Within SevenNet-l3i5+D3(BJ) (machine-learned potential), ordered Mg0.5Zn0.5Se [P3m1] is found to have a mean atomic volume of 24.4 Å³/atom.

Within DFT (PBE), Pb2ZrTiO6 [Pmm2] is found to have a mean atomic volume of 14.0 Å³/atom.

Within SevenNet-l3i5 (machine-learned potential), C4 Dy1 La1 Ni2 [Amm2] ((001)-plane biaxial strain: +1.2%) is found to have a mean atomic volume of 13.2 Å³/atom.

ordered In0.75Al0.25P [Pmmm] was studied in RPBE, where its mean atomic volume equals 22.2 Å³/atom.

Within DFT (PBEsol), Ca1 O24 P6 Ti4 [R-3] is found to have a mean atomic volume of 13.0 Å³/atom.

Within PET-OMat-S (machine-learned potential), C14 Laves phase TiFe2 [P63/mmc] is found to have a mean atomic volume of 12.7 Å³/atom. In experiments on TiFe2 (P63/mmc), the volume is 13.00 Å³/atom (diffraction).

Within SevenNet-0 (machine-learned potential), ordered Si0.5Ge0.5 [Pm] (-0.8% uniaxial strain parallel to [010]) is found to have a mean atomic volume of 22.0 Å³/atom.

Within MACE-MPA-0 (machine-learned potential), Ag1 Al1 Cd2 S4 [Pmn21] ((001)-plane biaxial strain: +2%) is found to have a mean atomic volume of 24.7 Å³/atom.

Nb1 S2 [R3m] (under an applied pressure of 8 GPa) was studied in GFN1-xTB (tight binding), where its mean atomic volume equals 14.4 Å³/atom.

Within PBE+U, Co1 Li5 O4 [Aea2] is found to have a mean atomic volume of 9.7 Å³/atom.

Within DFT (PBEsol), Au10 Bi1 In1 [C2] ((100)-plane biaxial strain: -1.5%) is found to have a mean atomic volume of 18.2 Å³/atom.

Within DFT (PBEsol), ordered Hf0.5Zr0.5MoSi [Pmc21] ((001)-plane biaxial strain: +1.6%) is found to have a mean atomic volume of 16.7 Å³/atom.

face-centered cubic Mo was studied in EAM (force field), where its mean atomic volume equals 17.5 Å³/atom. When Mo (Im-3m) is measured, the volume is 15.58 Å³/atom (diffraction).

ordered Ga1.5Al0.5O3 [Cm] ((001)-plane biaxial strain: +3%) was studied in PET-OMat-S (machine-learned potential), where its mean atomic volume equals 11.1 Å³/atom.

Cd1 F2 [P3121] was studied in DFT (PBEsol), where its mean atomic volume equals 13.0 Å³/atom. In the lab, Cd1 F2 (Fm-3m) shows a volume of 13.03 Å³/atom (diffraction).

Within MACE-MPA-0 (machine-learned potential), Sn2Ge3Si3 [P3m1] is found to have a mean atomic volume of 24.9 Å³/atom.

Li1 O1 [P42/mmc] was studied in DFT (PBE), where its mean atomic volume equals 10.7 Å³/atom. In experiments on Li1 O1 (P63/mmc), the volume is 8.47 Å³/atom (diffraction).

Within DFT (PBEsol), 2H delafossite CuAlO2 is found to have a mean atomic volume of 9.9 Å³/atom. As measured, CuAlO2 (P63/mmc) has a volume of 9.99 Å³/atom (diffraction).

Within PET-MAD-S 1.6 (machine-learned potential), Ba3 O9 Ti2 Zr1 [Cmm2] ((100)-plane biaxial strain: -0.8%) is found to have a mean atomic volume of 13.5 Å³/atom.

Within DFT (PBEsol), normal spinel Mg2TiO4 [Fd-3m] (at 7.5 GPa) is found to have a mean atomic volume of 10.1 Å³/atom.

MnP-type NiSi ((001)-plane biaxial strain: +2%) was studied in PET-OMat-S (machine-learned potential), where its mean atomic volume equals 12.3 Å³/atom. In the lab, unstrained NiSi (Pnma) shows a volume of 12.10 Å³/atom (diffraction).

Ag2 Cu1 Sn1 [Pm] (+1.6% uniaxial strain parallel to [010]) was studied in PET-MAD-S 1.6 (machine-learned potential), where its mean atomic volume equals 17.4 Å³/atom.

ordered BiSbS1.5Se1.5 [R3m] (+1.5% uniaxial strain parallel to [1-100]) was studied in PBE+D3(BJ), where its mean atomic volume equals 26.0 Å³/atom.

As1 Li1 Mn1 O4 [I-4] (-1.6% uniaxial strain parallel to [001]) was studied in DFT (PBE), where its mean atomic volume equals 14.0 Å³/atom.

Within DFT (PBE), ordered NiGe0.25Si0.75 [R3] ((0001)-plane biaxial strain: -3.6%) is found to have a mean atomic volume of 11.7 Å³/atom.

theta-TaN [P-6m2] was studied in DFT (PBEsol), where its mean atomic volume equals 10.7 Å³/atom. Experiment gives it a volume of 10.78 Å³/atom (diffraction).

ordered InSe0.75S0.25 [P3m1] was studied in PBE+D3(BJ), where its mean atomic volume equals 28.5 Å³/atom.

Within DFT (PBE), GaAlN2 [P3m1] (-0.75% biaxial strain in the (11-20) plane) is found to have a mean atomic volume of 11.1 Å³/atom.

Within Stillinger-Weber (force field), ordered Hg0.25Zn0.75S [P3m1] is found to have a mean atomic volume of 21.1 Å³/atom.

Within DFT-LDA, Co1 H3 Pb1 [Cmcm] ((010)-plane biaxial strain: +1.2%) is found to have a mean atomic volume of 10.6 Å³/atom.

Cd1 Pb1 Se1 Te1 [R3m] (under an applied pressure of 3 GPa) was studied in r2SCAN meta-GGA, where its mean atomic volume equals 27.3 Å³/atom.

wurtzite CdS [P63mc] was studied in DFT (PBE), where its mean atomic volume equals 26.2 Å³/atom. In the lab, it shows a volume of 25.12 Å³/atom (diffraction).